First-principles data

Formula	Space group	Case	Theory	Remark	Result	experiment
CuPt-ordered InGaP$_2$	R3m, rhombohedral	under 4.5 GPa	WC	without LO-TO splitting	highest zone-center phonon 380 cm⁻¹	InGaP2 (alloy, F-43m) at ambient pressure: highest zone-centre phonon 372 cm⁻¹ (infrared transmission)
c-BN	-	-	DFT (PBEsol)	-	hole mass (harmonic mean over directions) 0.518 m_e	-
ZrVSe$_2$Te$_2$	-	two-dimensional structure	PW91	doubtful	work function 4.80 eV	-
HfTiGe2	Cmmm	on the lattice of HfTiSi2	DFT-LDA	-	density of states within about 0.2 eV of the Fermi level 0.401 states/eV per atom	-
hexagonal TiMn$_6$Ge$_6$	P6/mmm, hexagonal	-	DFT (PBE)	-	volume 14.0 Å³ per atom	-
rock-salt LiBr	-	[001]–[110] shear strain: +1.8%	DFT (PBE)	-	energy relative to the unstrained cell 0.406 meV/atom; shear stress 0.346 GPa	-
cubic W$_6$Co$_6$B	Fd$\bar{3}$m, cubic	-	DFT (PBE)	-	magnetic moment 0.00 μB per atom	-
tetragonal rutile SnO$_2$	-	-	DFT (PBEsol)	-	lattice constant a 4.762 Å; lattice constant c 3.206 Å; density 6.885 g/cm³; mean distance to the nearest neighbour 2.062 Å	a = 4.74, c = 3.188 Å (rutile), density 6950 kg/m³ (tetragonal, 293 K)